DFT results

## ScIn2Y3Al6N12 in P31m
DFT-PBE results
formation enthalpy: -1.0 eV per atom

## Na4SiGeS5O in Cm
PBEsol+D3(BJ) results
hole effective mass (harmonic mean over directions): 1.247 m_0

## sphalerite-type cadmium telluride, Cl substitutional on Te (Cl_{Te}), 1 out of 16
DFT-PBE results
substitution energy E_sub: 0.3 eV

## zinc-blende ZnS in F-43m
DFT-PBEsol results
volume per atom: 19 Å³ per atom
experiment: volume = 19.09 Å³/atom (diffraction)

## TiMoN2 in P-3m1, (10-10) surface, 7.4 Å film
DFT-PBEsol results
workfunction: 4.3 eV

## Sb2S3 (antimony(III) sulfide) in P-3m1, 2D form, layer count 1
PBE+D3(BJ) results
ionization potential: 5.8 eV

## Ti2TaNbSi2Ge2 in Pmm2
PET-OMat-S (machine-learned potential) results
Γ-point frequency of the computational cell's topmost phonon branch: 382.0 1/cm
alloy formation enthalpy from the Pmmn parent compounds TiNbSiGe and TiTaSiGe: -0.022 meV atom⁻¹

## Li3SbTe4 in P-43m, neutral Li monovacancy (V_{Li}), supercell of 32 atoms
PBE+D3(BJ) results
net magnetic moment of the simulation cell (spin only): 0.998 μ_B
largest local magnetic moment (spin contribution): 0.192 μ_B

## GeSiO4 in Cmmm, (100) surface, 15.2 Å film
WC results
CBM depth below vacuum: 5.3 eV

## SrHfNi2Sb2 in R3m, neutral Ni antisite on the Hf site (Ni_{Hf}), supercell of 24 atoms
DFT-PBE results
remark: doubtful
density of states N(E) averaged over approximately EF ± 0.4 eV: 0.458 states/eV per atom

## VNbN2 in P3m1, (11-20) surface, 6.2 Å film
PET-OMAD-S (machine-learned potential) results
surface energy γ: 1.5 J m⁻²

## periclase (magnesia), (110) slab, film 8.9 angstroms in thickness
HSE06@PBE results
CBM depth below vacuum: 2.3 eV
experiment: MgO (Fm-3m): electron affinity = 0.85 eV

## marcasite-type iron diselenide in Pnnm, (100) slab, film 7.0 angstroms in thickness
DFT (LDA) results
remark: doubtful
surface energy γ: 1.9 J m⁻²

## NaBiS2 (sodium bismuth sulfide) in R-3m, (11-20) slab, film 8.1 angstroms in thickness
HSE06@PBE results
calculated band gap: 2.5 eV
experiment: NaBiS2 (alloy, Fm-3m): band gap = 1.4 eV (nanostructure, optical absorption)

## ScAlBr2Cl4 in P-1
MS2 results
calculated band gap: 2.6 eV

## ordered InSe0.5S0.5 in R3m, As substitutional on S (As_{S}) (site 1 of 2), 1 out of 8
r2SCAN+D3(BJ) results
substitution energy E_sub: 1.9 eV

## Si4Ge3C in P-43m, In substituting for Si, 1 in 16
DFT-PBE results
length of lattice vector a: 5.318 Å
average nearest-neighbor distance at the doped site: 2.300 Å
relative change in mean atomic volume: 1.975 %

## pyrite-type nickel disulfide in Pa-3
DFT-PBEsol results
density of states N(E) averaged over approximately EF ± 0.4 eV: 0.698 states/eV per atom

## B2 HfRu in Pm-3m, (110) slab, film 11.3 angstroms in thickness
WC results
workfunction: 4.5 eV

## V3CN2 in P-3m1, neutral C monovacancy (v_{C}), supercell of 24 atoms
DFT-PBEsol results
density of states N(E) averaged over approximately EF ± 0.4 eV: 0.747 states/eV per atom

## InGaAlAs3 in Imm2, (010) surface, 10.4 Å film
RPBE results
CBM depth below vacuum: 4.0 eV

## TaPbS2 in P63/mmc, Ga substitutional on Pb (Ga_{Pb}), 12.5% Ga doping
DFT-r2SCAN results
length of lattice vector a: 3.352 Å
lattice constant c: 17.83 Å
doped-site bond distance d_avg, averaged over the 2 nearest neighbours: 2.878 Å
relative change in mean atomic volume: -1.273 %

## brucite MgH2O2 in P-3m1, sheet, 5 layers
HSE06@PBE results
ionization potential: 5.9 eV

## Li2TaNbO6 in Amm2
DFT-PBE results
formation enthalpy: -2.5 eV per atom